DFT results

Formula	Symmetry	Case	Functional	Average volume per atom [A^3/atom]	observed
ZnTe	P6422	(0001) plane strained biaxially by +0.75%	GGA-PBEsol	25.4	unstrained ZnTe (F-43m): volume = 28.08 Å³/atom (diffraction)
PdNi3Si4	Pm	+2.4% uniaxial deformation along [001]	r²SCAN	12.8	-
Ba3ZrSn2O9	P-3m1	-	SevenNet-l3i5 (machine-learned potential)	14.9	-
WMo2N3	P-3m1	-	r²SCAN	10.0	-